LiVO3 (C2/c): theory against experiment

Static dielectric constant: calculated: DFT (r2SCAN) 7.4 | lab: 20 (single crystal, along c)
Density: calculated: r2SCAN+rVV10 3.53 g/cm³; r2SCAN+U 2.73 g/cm³; DFT (r2SCAN) 2.73 g/cm³; DFT (PBE) 2.86 g/cm³ | lab: 3.005 g/cm³ (single crystal, Archimedes); 3.0005 g/cm³ (monoclinic)
Band gap: calculated: r2SCAN+U 3.43 eV; DD-RSH-CAM 6.67 eV; DFT (PBE) 3.00 eV; hybrid DFT (HSE06) 4.58 eV; DFT (r2SCAN) 3.39 eV; r2SCAN+rVV10 2.81 eV | lab: 3.1 eV (powder, 295 K, diffuse reflectance)